Computed values

vacancy-ordered double perovskite Cs2TeCl6 by HSE06 -> theoretical minimum vertical gap between the valence and conduction bands 3.52 eV, theoretical band gap with SOC 3.17 eV [experiment: optical gap 3.15 eV (powder, 300 K, UV-vis absorption)]
Cs1 In1 O2 in I-42d, No. 122 by r2SCAN+rVV10 -> magnetic moment per atom 0.00 Bohr magnetons per atom
C1 Sb1 Ti2 in P63/mmc, No. 194, wavelength: 800, thickness: 10 by PBEsol -> smallest principal plasma frequency ħω_p 3.54 eV, principal plasma energy ratio ħω_p,mid/ħω_p,max 1, R(800 nm) 57 %, Q_LSP (−ε′/ε″) at 800 nm 0.03, lightness index L* 76, CIELAB red–green component 5
Co3 Ge2 Si1 in P-62m, No. 189 by PBEsol -> ρ_el-ph (T = 300 K, lowest-resistivity direction) 1.98 μΩ·cm, electrical resistivity anisotropy ratio (max/min) 25.90, 300 K nanowire resistivity for a square cross section 8 nm on a side 3.5 μΩ·cm